AlTaO4 in Pbcn
functional: Boltzmann equation in r2SCAN
share of the lattice thermal conductivity that is tunnelling between modes at 300 K by the Boltzmann equation in r2SCAN: 5.53 %
ratio of the best direction's lattice thermal conductivity to the worst's at 300 K by the Boltzmann equation in r2SCAN: 2.04
lattice thermal conductivity in its worst direction at 300 K by the Boltzmann equation in r2SCAN: 6.89 W/(m K)
mean width of the phonons, as a share of their frequency, at 300 K by the Boltzmann equation in r2SCAN: 1.23 %
mean lattice thermal conductivity at 300 K by the Boltzmann equation in r2SCAN: 11.20 W/(m K)
experiment: AlTaO4 (C2/m): thermal conductivity = 3.9 W/(m K) (polycrystal, 94.5% dense, 298 K, laser flash with DSC heat capacity)

MgZnSe2 in P-4m2
functional: Boltzmann equation in r2SCAN+rVV10
share of the lattice thermal conductivity that is tunnelling between modes at 300 K by the Boltzmann equation in r2SCAN: 0.00 %
ratio of the best direction's lattice thermal conductivity to the worst's at 300 K by the Boltzmann equation in r2SCAN: 1.14
lattice thermal conductivity in r2SCAN with dispersion forces at 300 K in the worst direction: 14 W/(m K)
mean width of the phonons, as a share of their frequency, at 300 K by the Boltzmann equation in r2SCAN: 0.70 %
mean lattice thermal conductivity at 300 K by the Boltzmann equation in r2SCAN: 15.25 W/(m K)

Zn2GaO2N in Cmc2_1
functional: Boltzmann equation in r2SCAN
share of the lattice thermal conductivity that is tunnelling between modes at 300 K by the Boltzmann equation in r2SCAN: 0.66 %
ratio of the best direction's lattice thermal conductivity to the worst's at 300 K by the Boltzmann equation in r2SCAN: 1.21
lattice thermal conductivity in its worst direction at 300 K by the Boltzmann equation in r2SCAN: 33.18 W/(m K)
mean width of the phonons, as a share of their frequency, at 300 K by the Boltzmann equation in r2SCAN: 1.01 %
mean lattice thermal conductivity in r2SCAN at 300 K: 36.9 W/(m K)

RbSnBi in P6_3mc
functional: Boltzmann equation in r2SCAN
share of the lattice thermal conductivity that is tunnelling between modes at 300 K by the Boltzmann equation in r2SCAN: 3.44 %
ratio of the best direction's lattice thermal conductivity to the worst's at 300 K by the Boltzmann equation in r2SCAN: 1.43
lattice thermal conductivity in its worst direction at 300 K by the Boltzmann equation in r2SCAN: 1.13 W/(m K)
mean width of the phonons, as a share of their frequency, at 300 K by the Boltzmann equation in r2SCAN: 2.00 %
mean lattice thermal conductivity in r2SCAN at 300 K: 1.45 W/(m K)

zinc cobaltite (ZnCo2O4) in P4_122
functional: Boltzmann equation in r2SCAN
share of the lattice thermal conductivity that is tunnelling between modes at 300 K by the Boltzmann equation in r2SCAN: 3.05 %
mean width of the phonons, as a share of their frequency, at 300 K by the Boltzmann equation in r2SCAN: 1.44 %

AgCuAl2S4 in I-42m
functional: Boltzmann equation in r2SCAN
share of the lattice thermal conductivity that is tunnelling between modes at 300 K by the Boltzmann equation in r2SCAN: 4.46 %
ratio of the best direction's lattice thermal conductivity to the worst's at 300 K by the Boltzmann equation in r2SCAN: 2.09
lattice thermal conductivity in its worst direction at 300 K by the Boltzmann equation in r2SCAN: 1.99 W/(m K)
mean width of the phonons, as a share of their frequency, at 300 K by the Boltzmann equation in r2SCAN: 3.33 %
mean lattice thermal conductivity in r2SCAN at 300 K: 3.4 W/(m K)

Rb2SnTe4 in P2_1/m
functional: Boltzmann equation in r2SCAN+rVV10
share of the lattice thermal conductivity that is tunnelling between modes at 300 K by the Boltzmann equation in r2SCAN: 31.00 %
ratio of the best direction's lattice thermal conductivity to the worst's at 300 K by the Boltzmann equation in r2SCAN: 1.89
lattice thermal conductivity in its worst direction at 300 K by the Boltzmann equation in r2SCAN: 0.23 W/(m K)
mean width of the phonons, as a share of their frequency, at 300 K by the Boltzmann equation in r2SCAN: 6.70 %
mean lattice thermal conductivity in r2SCAN with dispersion forces at 300 K: 0.33 W/(m K)

ZrSn2Se4 in C2/m
functional: Boltzmann equation in r2SCAN+rVV10
share of the lattice thermal conductivity that is tunnelling between modes at 300 K by the Boltzmann equation in r2SCAN: 5.82 %
ratio of the best direction's lattice thermal conductivity to the worst's at 300 K by the Boltzmann equation in r2SCAN: 5.13
lattice thermal conductivity in its worst direction at 300 K by the Boltzmann equation in r2SCAN: 0.67 W/(m K)
mean width of the phonons, as a share of their frequency, at 300 K by the Boltzmann equation in r2SCAN: 2.80 %
mean lattice thermal conductivity at 300 K by the Boltzmann equation in r2SCAN: 1.67 W/(m K)

SrTa4O11 in P6_322
functional: Boltzmann equation in r2SCAN
share of the lattice thermal conductivity that is tunnelling between modes at 300 K by the Boltzmann equation in r2SCAN: 27.94 %
ratio of the best direction's lattice thermal conductivity to the worst's at 300 K by the Boltzmann equation in r2SCAN: 1.87
lattice thermal conductivity in r2SCAN at 300 K in the worst direction: 1.80 W/(m K)
mean width of the phonons, as a share of their frequency, at 300 K by the Boltzmann equation in r2SCAN: 4.48 %
mean lattice thermal conductivity at 300 K by the Boltzmann equation in r2SCAN: 2.36 W/(m K)

MgGa2SnAs4 in I-42m
functional: Boltzmann equation in r2SCAN+rVV10
share of the lattice thermal conductivity that is tunnelling between modes at 300 K by the Boltzmann equation in r2SCAN: 0.53 %
ratio of the best direction's lattice thermal conductivity to the worst's at 300 K by the Boltzmann equation in r2SCAN: 1.07
lattice thermal conductivity in its worst direction at 300 K by the Boltzmann equation in r2SCAN: 15.33 W/(m K)
mean width of the phonons, as a share of their frequency, at 300 K by the Boltzmann equation in r2SCAN: 0.66 %
mean lattice thermal conductivity at 300 K by the Boltzmann equation in r2SCAN: 16.00 W/(m K)

Zn2AlTaN4 in Pna21
functional: Boltzmann equation in r2SCAN
share of the lattice thermal conductivity that is tunnelling between modes at 300 K by the Boltzmann equation in r2SCAN: 0.63 %
ratio of the best direction's lattice thermal conductivity to the worst's at 300 K by the Boltzmann equation in r2SCAN: 1.19
lattice thermal conductivity in its worst direction at 300 K by the Boltzmann equation in r2SCAN: 33.95 W/(m K)
mean width of the phonons, as a share of their frequency, at 300 K by the Boltzmann equation in r2SCAN: 0.93 %
mean lattice thermal conductivity in r2SCAN at 300 K: 37.5 W/(m K)

SrSiO3 in P-1
functional: Boltzmann equation in r2SCAN
share of the lattice thermal conductivity that is tunnelling between modes at 300 K by the Boltzmann equation in r2SCAN: 12.87 %
ratio of the best direction's lattice thermal conductivity to the worst's at 300 K by the Boltzmann equation in r2SCAN: 1.71
lattice thermal conductivity in its worst direction at 300 K by the Boltzmann equation in r2SCAN: 1.84 W/(m K)
mean width of the phonons, as a share of their frequency, at 300 K by the Boltzmann equation in r2SCAN: 2.16 %
mean lattice thermal conductivity in r2SCAN at 300 K: 2.43 W/(m K)

MgSnAsP in I212121
functional: Boltzmann equation in r2SCAN+rVV10
share of the lattice thermal conductivity that is tunnelling between modes at 300 K by the Boltzmann equation in r2SCAN: 0.64 %
ratio of the best direction's lattice thermal conductivity to the worst's at 300 K by the Boltzmann equation in r2SCAN: 1.07
lattice thermal conductivity in its worst direction at 300 K by the Boltzmann equation in r2SCAN: 12.28 W/(m K)
mean width of the phonons, as a share of their frequency, at 300 K by the Boltzmann equation in r2SCAN: 0.84 %
mean lattice thermal conductivity in r2SCAN with dispersion forces at 300 K: 12.7 W/(m K)

alpha-MoSi2 in I4/mmm
functional: Boltzmann equation in r2SCAN
share of the lattice thermal conductivity that is tunnelling between modes at 300 K by the Boltzmann equation in r2SCAN: 0.37 %
mean width of the phonons, as a share of their frequency, at 300 K by the Boltzmann equation in r2SCAN: 0.25 %

Cs2ZnSnTe4 in Cc
functional: Boltzmann equation in r2SCAN+rVV10
share of the lattice thermal conductivity that is tunnelling between modes at 300 K by the Boltzmann equation in r2SCAN: 51.61 %
ratio of the best direction's lattice thermal conductivity to the worst's at 300 K by the Boltzmann equation in r2SCAN: 1.51
lattice thermal conductivity in its worst direction at 300 K by the Boltzmann equation in r2SCAN: 0.19 W/(m K)
mean width of the phonons, as a share of their frequency, at 300 K by the Boltzmann equation in r2SCAN: 7.31 %
mean lattice thermal conductivity in r2SCAN with dispersion forces at 300 K: 0.25 W/(m K)

Zn2AuInTe4 in I-4
functional: Boltzmann equation in r2SCAN
share of the lattice thermal conductivity that is tunnelling between modes at 300 K by the Boltzmann equation in r2SCAN: 10.57 %
ratio of the best direction's lattice thermal conductivity to the worst's at 300 K by the Boltzmann equation in r2SCAN: 1.14
lattice thermal conductivity in its worst direction at 300 K by the Boltzmann equation in r2SCAN: 0.91 W/(m K)
mean width of the phonons, as a share of their frequency, at 300 K by the Boltzmann equation in r2SCAN: 5.02 %
mean lattice thermal conductivity at 300 K by the Boltzmann equation in r2SCAN: 1.00 W/(m K)

CsNdS2 in P6_3/mmc
functional: Boltzmann equation in r2SCAN+rVV10
share of the lattice thermal conductivity that is tunnelling between modes at 300 K by the Boltzmann equation in r2SCAN: 2.00 %
ratio of the best direction's lattice thermal conductivity to the worst's at 300 K by the Boltzmann equation in r2SCAN: 1.79
lattice thermal conductivity in its worst direction at 300 K by the Boltzmann equation in r2SCAN: 2.26 W/(m K)
mean width of the phonons, as a share of their frequency, at 300 K by the Boltzmann equation in r2SCAN: 1.70 %
mean lattice thermal conductivity in r2SCAN with dispersion forces at 300 K: 3.45 W/(m K)

kesterite-type copper zinc germanium sulfide
functional: Boltzmann equation in r2SCAN
share of the lattice thermal conductivity that is tunnelling between modes at 300 K by the Boltzmann equation in r2SCAN: 2.00 %
ratio of the best direction's lattice thermal conductivity to the worst's at 300 K by the Boltzmann equation in r2SCAN: 1.00
lattice thermal conductivity in its worst direction at 300 K by the Boltzmann equation in r2SCAN: 8.21 W/(m K)
mean width of the phonons, as a share of their frequency, at 300 K by the Boltzmann equation in r2SCAN: 2.90 %
mean lattice thermal conductivity in r2SCAN at 300 K: 8.2 W/(m K)

ZrCoSb in P63mc
functional: Boltzmann equation in r2SCAN
share of the lattice thermal conductivity that is tunnelling between modes at 300 K by the Boltzmann equation in r2SCAN: 1.39 %
mean width of the phonons, as a share of their frequency, at 300 K by the Boltzmann equation in r2SCAN: 0.60 %

CuAl3Sb2Te2 in P-4m2
functional: Boltzmann equation in r2SCAN
share of the lattice thermal conductivity that is tunnelling between modes at 300 K by the Boltzmann equation in r2SCAN: 1.16 %
ratio of the best direction's lattice thermal conductivity to the worst's at 300 K by the Boltzmann equation in r2SCAN: 1.86
lattice thermal conductivity in its worst direction at 300 K by the Boltzmann equation in r2SCAN: 8.64 W/(m K)
mean width of the phonons, as a share of their frequency, at 300 K by the Boltzmann equation in r2SCAN: 0.68 %
mean lattice thermal conductivity in r2SCAN at 300 K: 13.6 W/(m K)

KLa2Ga3Ge5As4O2 in P2/m
functional: Boltzmann equation in r2SCAN
share of the lattice thermal conductivity that is tunnelling between modes at 300 K by the Boltzmann equation in r2SCAN: 4.63 %
ratio of the lattice thermal conductivity in r2SCAN at 300 K in the best direction to that in the worst: 4.4
lattice thermal conductivity in r2SCAN at 300 K in the worst direction: 2.03 W/(m K)
mean width of the phonons, as a share of their frequency, in r2SCAN at 300 K: 1.0 %
mean lattice thermal conductivity at 300 K by the Boltzmann equation in r2SCAN: 6.37 W/(m K)

Mg3H4O in Cmcm
functional: Boltzmann equation in r2SCAN+rVV10
share of the lattice thermal conductivity that is tunnelling between modes at 300 K by the Boltzmann equation in r2SCAN: 2.00 %
ratio of the lattice thermal conductivity in r2SCAN with dispersion forces at 300 K in the best direction to that in the worst: 2.1
lattice thermal conductivity in its worst direction at 300 K by the Boltzmann equation in r2SCAN: 10.28 W/(m K)
mean width of the phonons, as a share of their frequency, in r2SCAN with dispersion forces at 300 K: 1.5 %
mean lattice thermal conductivity at 300 K by the Boltzmann equation in r2SCAN: 15.85 W/(m K)

Bi2OS2 in P4/nmm
functional: Boltzmann equation in r2SCAN+rVV10
share of the lattice thermal conductivity that is tunnelling between modes at 300 K by the Boltzmann equation in r2SCAN: 8.87 %
ratio of the best direction's lattice thermal conductivity to the worst's at 300 K by the Boltzmann equation in r2SCAN: 4.16
lattice thermal conductivity in r2SCAN with dispersion forces at 300 K in the worst direction: 0.94 W/(m K)
mean width of the phonons, as a share of their frequency, in r2SCAN with dispersion forces at 300 K: 5.0 %
mean lattice thermal conductivity at 300 K by the Boltzmann equation in r2SCAN: 2.91 W/(m K)

Sr2AgSc2Ge2VO12 in Ibca
functional: Boltzmann equation in r2SCAN
share of the lattice thermal conductivity that is tunnelling between modes at 300 K by the Boltzmann equation in r2SCAN: 25.08 %
ratio of the best direction's lattice thermal conductivity to the worst's at 300 K by the Boltzmann equation in r2SCAN: 1.16
lattice thermal conductivity in its worst direction at 300 K by the Boltzmann equation in r2SCAN: 2.77 W/(m K)
mean width of the phonons, as a share of their frequency, in r2SCAN at 300 K: 2.3 %
mean lattice thermal conductivity at 300 K by the Boltzmann equation in r2SCAN: 2.99 W/(m K)